Calculations on EuGe2-type calcium disilicide with WC yield a volume of 21.1 Å³/atom. As measured, it has a volume of 22.25 Å³/atom (diffraction).
With PBEsol, we obtain for Li4AuCuSb2 (space group R3m) (+3% biaxial strain in the (0001) plane) an energy relative to the unstrained cell of 12.60 meV/atom and a mean in-plane stress, positive in tension of 3.892 GPa.
Calculations on ScTaO4 (space group Cmmm) (-3.6% biaxial strain in the (001) plane) with PBE yield a longest distance from O to its first shell of neighbours of 2.093 Å and a strain normal to the (001) plane of 2.351 %.
Calculations on Li4NbO4 (space group I4/m) (biaxially strained by +0.5% in the (001) plane) with PBEsol yield a strain normal to the (001) plane of -0.431 %.
With r2SCAN, we obtain for CoAl (cobalt monoaluminide) (space group R-3m) (spin polarization neglected) a density of states within about 0.4 eV of the Fermi level of 0.950 states/eV per atom and an energy relative to the ferromagnetic start of 136.8 meV per Co atom.
Calculations on B3As3N8 (space group Pm) with PET-OMat-S+D3(BJ) (machine-learned potential) yield an energy of formation of 0.06 eV/atom.
Calculations on KScTi2O6 (space group I-42m) (pressure: 12 GPa) with PBEsol yield a mean electron mass of 1.19 m_e.
With PBE, we obtain for SrAl2HfO6 (space group Imm2) a mean electron mass of 1.20 m_e.
With PBEsol, we obtain for Ag2ZnSiSe4 (space group I-4) (+2% uniaxial strain along [100]) (remark: doubtful) a hole mass (harmonic mean over directions) of 0.837 m_e.
With optB88-vdW, we obtain for K2ZnSiH8 (space group P3m1) a calculated band gap of 2.20 eV.
With PBE, we obtain for MnP-type nickel monosilicide (space group Pnma) (biaxially strained by +1% in the (001) plane) a density of states within about 0.2 eV of the Fermi level of 0.258 states/eV per atom, an energy relative to the unstrained cell of 2.335 meV/atom and a mean in-plane stress, positive in tension of 2.968 GPa.
Calculations on a 2D sheet of HfSnSe4 with HSE06 (remark: doubtful: the step to a band edge, which was taken from another method's bands, may not hold here) yield an ionization energy of 6.21 eV.
With EAM (force field), we obtain for PtAu (space group P-6m2) a shear modulus (Hill average) of 40.23 GPa, a Young's modulus (Hill average) of 111.6 GPa, an elastic constant C11 of 223.3 GPa, an elastic constant C12 of 143.0 GPa, an elastic constant C13 of 127.2 GPa and an elastic constant C33 of 247.2 GPa.
Calculations on Mo3SnS8 (space group Pmm2) with SCAN yield a density of states within about 0.4 eV of the Fermi level of 0.195 states/eV per atom.
With PBE, we obtain for Li8VO6 (space group R-3) (-2% biaxial strain in the (0001) plane) a lattice constant a of 5.260 Å, a lattice constant c of 15.17 Å, a density of 2.774 g/cm³, a mean distance to the nearest neighbour of 1.902 Å, a shortest distance from Li to its first shell of neighbours of 1.861 Å and a longest distance from Li to its first shell of neighbours of 2.481 Å.
With HSE06@PBE, we obtain for LiLaW2Se8 (space group I-4) a calculated band gap of 1.17 eV.
With rev-vdW-DF2, we obtain for AlB3N4 (space group Imm2) (pressure: 4.5 GPa) a volume of 9.4 Å³/atom.
Calculations on KSrVO4 (potassium strontium orthovanadate) (space group Pnma) ((100) biaxial strain, ε_∥ = +3%, ε_⊥ = 0) with rSCAN (remark: doubtful) yield a hole mass (harmonic mean over directions) of 2.911 m_e.
With PBEsol, we obtain for BaBiO2Cl (space group Cmcm) (fixed PbBiO2Cl cell) a mean distance to the nearest neighbour of 2.448 Å and a mean distance from the Ba site to its 4 nearest neighbours of 2.559 Å.
With rev-vdW-DF2, we obtain for Ge2Si3C3Sn2 (space group R3m) an energy of formation of 0.32 eV/atom.
Calculations on ZrMoSiN (space group R3m) with CHGNet 0.3.0 (machine-learned potential) yield a volume of 14.0 Å³/atom.
With GFN1-xTB (tight binding), we obtain for SnSi7C8 (space group R3m) a mean electron mass of 0.72 m_e.
Calculations on MgCdCu2O4 (space group P4mm) (pressure: 5 GPa) with r2SCAN+rVV10 yield a change in volume of -9.761 %.
With r2SCAN, we obtain for In2AlAs3 (space group Pm) (under uniaxial strain of +1.2% in the [100] direction) a longest distance from In to its first shell of neighbours of 2.665 Å and a mean transverse strain of -0.310 %.